[r2SCAN+U] CeVF6 (C2/m, monoclinic) (remark: the magnetic order is undecided): maximum magnetic moment on an individual atom = 1.54 Bohr magnetons, saturation magnetisation μ_0M_s = 0.24 T
[r2SCAN+U] BaTi2O4 (P2/c, monoclinic): maximum magnetic moment on an individual atom = 0.65 Bohr magnetons, saturation magnetisation μ_0M_s = 0.00 T, energy advantage of parallel spin alignment over the best alternative arrangement = -8 meV per magnetic atom
[DFT (r2SCAN)] antiperovskite Mn3AgN: maximum magnetic moment on an individual atom = 3.30 Bohr magnetons, saturation magnetisation μ_0M_s = 1.96 T, abs((N_↑ − N_↓)/(N_↑ + N_↓)) at EF = 19 %, energy advantage of parallel spin alignment over the best alternative arrangement = 12 meV per magnetic atom; vs lab value: ordered moment = 3.1 μB (powder, for Mn, 4.2 K, neutron diffraction)
[DFT (r2SCAN)] Mn2Pd (Cmmm, orthorhombic): maximum magnetic moment on an individual atom = 4.03 Bohr magnetons, saturation magnetisation μ_0M_s = 0.00 T, abs((N_↑ − N_↓)/(N_↑ + N_↓)) at EF = 0.00 %, energy advantage of parallel spin alignment over the best alternative arrangement = -159 meV per magnetic atom
[r2SCAN+U] CuFeO3 (P63/mmc, hexagonal) (remark: the magnetic order is undecided): maximum magnetic moment on an individual atom = 3.63 Bohr magnetons, saturation magnetisation μ_0M_s = 0.00 T
[DFT (r2SCAN)] KBiIrO6 (P312, trigonal) (remark: the magnetic order is undecided): maximum magnetic moment on an individual atom = 0.93 Bohr magnetons, saturation magnetisation μ_0M_s = 0.00 T
[hybrid DFT (HSE06)] Co2TaO5 (P-1, triclinic): maximum magnetic moment on an individual atom = 2.56 Bohr magnetons, saturation magnetisation μ_0M_s = 0.00 T, energy advantage of parallel spin alignment over the best alternative arrangement = -8 meV per magnetic atom
[DFT (r2SCAN)] La3Y2Si5 (C2/c, monoclinic): maximum magnetic moment on an individual atom = 0.07 Bohr magnetons, saturation magnetisation μ_0M_s = 0.01 T, abs((N_↑ − N_↓)/(N_↑ + N_↓)) at EF = 8 %, energy advantage of parallel spin alignment over the best alternative arrangement = 8 meV per magnetic atom